Simulation summary

r2SCAN run on rock-salt strontium monoselenide in Fm-3m, at 1 GPa finished: melting point = 2695 K [measured: SrSe (Fm-3m) at ambient pressure: melting point = 1873 K (phase diagram)]
r2SCAN run on B20 cobalt monosilicide, at 8 GPa finished: melting point = 2238 K [measured: CoSi (P213) at ambient pressure: melting point = 1733 K]
r2SCAN run on rutile MgF2 in P42/mnm, at 2.5 GPa finished: melting point = 1673 K [measured: MgF2 (P42/mnm) at ambient pressure: melting point = 1528 K]